Computed values

crystal; symmetry; system; theory; remark; result; experiment
ZnSiN2; R-3m; -; PET-OMat-S+D3(BJ) (machine-learned potential); without LO-TO splitting; highest zone-center phonon 734 cm-1; -
In2Al3P5; I-4m2; -; GFN1-xTB (tight binding); without LO-TO splitting; highest zone-center phonon 386 cm-1; -
MgWO₄ (magnesium tungsten oxide); Cmcm, #63; -; r2SCAN; without LO-TO splitting; highest zone-center phonon 991 cm-1; "MgWO4 (wolframite, P2/c): highest zone-centre phonon 916.8 cm⁻¹ (highest Raman-active mode (Ag); infrared modes not listed, Raman spectroscopy)"
In₂GaSb₃; Cmc2₁, #36; -; r2SCAN; -; "lowest optical phonon at the zone centre (negative if imaginary) 31.74 cm⁻¹; mean lattice thermal conductivity at 300 K 9.500 W/(m K); mean lattice thermal conductivity at 300 K with a single isotope of each element 9.558 W/(m K)"; -
VRuIrPt; Pmmm, #47; -; RPA@PBEsol; doubtful: it includes the strain energy of another functional's geometry; formation energy -0.43 eV/atom; -
BaSr5Ni2O8; C2; -; HSE06; -; formation energy -2.33 eV/atom; -
FeSi2; Fm-3m; +1% biaxial strain in the (111) plane; MACE-MPA-0 (machine-learned potential); -; volume 13.2 Å³/atom; unstrained FeSi2 (P4/mmm): volume 12.47 Å³/atom (diffraction)
GaN (gallium(III) nitride); P4₂/mnm, #136; -; HSE06; -; calculated band gap 3.19 eV; GaN (adamantine): band gap 3.4 eV (300 K)
SrLaAg₂Ge₂; P-3m1, #164; -; HSE06; -; density of states within about 0.2 eV of the Fermi level 0.487 states/eV per atom; -
Hf3Zn2In; P4/mmm; +1% uniaxial strain along [001], other dimensions held; r2SCAN; -; "density of states within about 0.2 eV of the Fermi level 0.721 states/eV per atom; energy relative to the unstrained cell 0.746 meV/atom; uniaxial stress, positive in tension 1.488 GPa"; -
ordered TiGa₀.₅Al₁.₅; R-3m, #166; -; PBEsol; -; lowest optical phonon at the zone centre (negative if imaginary) 74.09 cm⁻¹; -
WSe₃ (tungsten triselenide); Im-3, #204; -3% biaxial strain in the (001) plane; GAM; -; lowest optical phonon at the zone centre (negative if imaginary) 53.89 cm⁻¹; -
LaAlSeS; Pm, #6; +0.8% biaxial strain in the (001) plane; HSE06; -; volume 23.9 Å³/atom; -
Ca2ScBiO6; R-3; -; r2SCAN; -; "lowest optical phonon at the zone centre (negative if imaginary) 73.01 cm⁻¹; mean electronic relative permittivity 4.367; long-wavelength refractive index (mean over directions) 2.090; birefringence (extraordinary less ordinary index) 0.012"; -
CaAu5; F-43m; -; TPSS; -; density of states within about 0.4 eV of the Fermi level 0.350 states/eV per atom; -
Mg5ZnTe6; P-31m; -1% uniaxial strain along [0001]; PBEsol; -; lowest optical phonon at the zone centre (negative if imaginary) 46.65 cm⁻¹; -
LaNi₂Si; Pmmn, #59; -; r2SCAN; -; formation energy -0.64 eV/atom; -
ordered In₀.₈Al₀.₂Sb; R3m, #160; -; rev-vdW-DF2; -; volume 35.3 Å³/atom; -
K₂HOCl; P2₁/m, #11; +1% uniaxial strain along [001]; PBEsol; without LO-TO splitting; highest zone-center phonon 3646 cm-1; -
LiVF₆; C2/m, #12; +2.4% uniaxial strain along [001], other dimensions held; PBEsol; without LO-TO splitting; highest zone-center phonon 672 cm-1; -
H₂AlI₅; P1, #1; -; rVV10; -; "hole mass (harmonic mean over directions) 0.831 m_e; shear modulus (Hill average) 5.98 GPa; Young's modulus (Hill average) 14.89 GPa; Poisson's ratio (Hill average) 0.244"; -
AlB₅P₅As; Pm, #6; +1% uniaxial strain along [010]; PET-OMat-S (machine-learned potential); -; lowest optical phonon at the zone centre (negative if imaginary) 86.07 cm⁻¹; -
cotunnite-type PbBr2; Pnma; -; PBEsol; -; elastic Debye temperature 112.5 K; -
CsRb2P; Fm-3m; -; HSE12s; without LO-TO splitting; highest zone-center phonon 106 cm-1; -